Within r2SCAN, the (11-20) surface of CdZnSe2 [R3m] (16.8 Å film) is found to have an EA of 4.34 eV.

D022 ZrAl3 was studied in PBE, where its electronic DOS in a window of about ±0.4 eV centered on the Fermi energy equals 0.360 states/eV per atom.

Within PBE+D3(BJ), Ga2SeS [P3m1] is found to have an a-axis lattice constant of 3.693 angstrom and a lattice constant c of 31.31 angstrom.

A neutral Sb vacancy (6-fold site) in Sb2Te3 [Pnma] (40-atom cell, Sb-rich) was studied in LDA (remark: doubtful: it includes the strain energy of another functional's geometry), where its defect formation enthalpy ΔHf equals 1.51 eV.

Within AM05, rutile-type RuO2 (remark: doubtful: it includes the strain energy of another functional's geometry) is found to have a formation energy of -1.07 eV per atom. In the lab, it shows a formation enthalpy of -72.8 kcal/mol (298 K).

Within PBE0@PBE, a sheet of Ga2TeSe [Cm] (1 layer) is found to have a calculated minimum direct band gap of 2.929 eV. Experiment gives GaTe0.5Se0.5 (alloy, monoclinic, C2/m) a band gap of 1.8 eV (nanostructure, photoluminescence).

Within MACE-MPA-0 (machine-learned potential), a (100) slab of Co2HfSi2 [I4/mmm] (t_film = 7.5 Å) is found to have a surface formation energy of 2.41 J/m^2.

A (10-10) slab of CoAl [P63/mmc] (t_film = 9.3 Å) was studied in PET-OMat-S (machine-learned potential) (remark: doubtful: the cells may differ in a second way, such as a distortion that only some of them made, so their differences needn't come from the stated change), where its surface formation energy equals 1.08 J/m^2.

Within PBEsol, the (10-10) surface of wurtzite MgS [P63mc] (13.9 Å film) is found to have an EA of 3.24 eV.

Ti6AlInN2 [P4/mmm] was studied in PBE, where its mass per unit volume equals 5.251 g/cm3, its mean distance to the closest neighbouring atom equals 2.247 angstrom, its Al–neighbour distance averaged over the 12 closest atoms equals 2.922 angstrom and its In–neighbour distance averaged over the 12 closest atoms equals 2.970 angstrom.

CsRb3Br2I2 [I4mm] was studied in revPBE, where its hole eff. mass (directional harmonic avg.) equals 1.447 m_0 and its mixing enthalpy with respect to P4/mmm Cs2BrI and P4/mmm Rb2BrI equals 3.518 meV per atom.

A (11-20) slab of B4N2PAs [P3m1] (t_film = 7.4 Å) was studied in PBE (remark: doubtful: the cells may differ in a second way, such as a distortion that only some of them made, so their differences needn't come from the stated change), where its calculated band gap Eg equals 0.55 eV.

A neutral Ge-on-Sn antisite in Sn2Si5Ge7 [Imm2] (28-atom cell) was studied in HSE06, where its calculated largest spacing between adjacent energy levels near the Fermi level equals 0.696 eV and its calculated E_LUMO − E_HOMO equals 0.696 eV.

A neutral Cd-on-Hg antisite (next to 2 Br and 2 I) in CdHg3I3Br5 [Pmm2] (24-atom cell) was studied in HSE06@PBE, where its calculated largest spacing between adjacent energy levels near the Fermi level equals 2.261 eV and its calculated E_LUMO − E_HOMO equals 2.261 eV.

Within LDA, a 2D sheet of InGaTe2 (remark: doubtful) is found to have an ionization potential (IP) of 5.45 eV.

NaSbTeSe [P2/m] was studied in PBEsol, where its calculated band gap Eg equals 0.45 eV.

Within PET-OMat-S (machine-learned potential), SiGe [Cmc21] is found to have an average volume per atom of 22.0 Å3/atom.

A neutral Se-on-Ta antisite in TaMoSe4 [P-6m2] (24-atom cell, from the pure elements) was studied in PET-OMAD-S (machine-learned potential) (remark: doubtful: it includes the strain energy of another functional's geometry), where its defect formation enthalpy ΔHf equals 3.78 eV.

Rb4F2BrCl [P4/m] was studied in SevenNet-0 (machine-learned potential), where its formation energy equals -2.20 eV per atom.

ThFeB4 [Cmmm] was studied in PBEsol, where its formation energy equals -0.58 eV per atom.

Within SevenNet-l3i5 (machine-learned potential), Ni2HgSi [P4/mmm] is found to have an average volume per atom of 13.5 Å3/atom.

The (11-20) surface of YAlO3 [R-3c] (10.6 Å film) was studied in MACE-MPA-0 (machine-learned potential), where its surface formation energy equals 1.18 J/m^2.

Ag5AuIn2 [C222] was studied in PBEsol, where its average volume per atom equals 17.7 Å3/atom.

Within PBEsol, the (100) surface of Mn2Sb [P4/nmm] (9.7 Å film) (remark: not the ground state) is found to have an electronic DOS in a window of about ±0.2 eV centered on the Fermi energy of 0.970 states/eV per atom, a spin polarization near EF of -22.88 % and a largest on-site spin moment of 3.509 μ_B.

Ba substituting for K (10-fold site) in K4CdAs2 [R-3m] (1 in 16) was studied in PET-OMat-S (machine-learned potential), where its substitution energy equals -0.85 eV.

Within PBEsol, a (100) slab of Sr2HfZrO6 [I4/m] (t_film = 5.7 Å) is found to have an EA of 1.66 eV.

Within LDA, a neutral vacancy on the phosphorus sublattice (next to 3 B and 1 Ga) in GaBP2 [R3m] (supercell size: 28 atoms) (remark: doubtful) is found to have a net spin magnetic moment per cell of 0.002 μ_B and a largest on-site spin moment of 0.000 μ_B.

BaCaRu2O6 [Fm-3m] was studied in PBE, where its calculated band gap Eg equals 0.00 eV.

Sc2Ge2SeS4 [P3m1] was studied in rVV10, where its mass per unit volume equals 3.727 g/cm3, its mean distance to the closest neighbouring atom equals 2.661 angstrom, its a-axis lattice constant equals 3.834 angstrom, its lattice constant c equals 15.48 angstrom, its Se–neighbour distance averaged over the 3 closest atoms equals 2.617 angstrom and its S–neighbour distance averaged over the 3 closest atoms equals 2.687 angstrom.

Within vdW-DF-C09, Ba substituting for Sr in SrGa2 [P6/mmm] (1 in 8) (remark: doubtful: it includes the strain energy of another functional's geometry) is found to have a substitution energy of 0.12 eV.

A 2D sheet of NbWSe4 [Cm] (1L) was studied in PBE, where its WF equals 5.35 eV.

Within SevenNet-l3i5 (machine-learned potential), Ga4Al3InSb8 [R3m] is found to have a S-wave velocity of the polycrystalline material of 1.858 km s⁻¹ and a Debye temperature derived from elastic moduli of 196.9 K.